DFT results

| Crystal | Space group | Method | Calculated band gap [eV] | lab value |
|---|---|---|---|---|
| Cu2BaGeS4 | P3121, #152 | HSEsol | 2.50 | band gap 2.47 eV (powder) |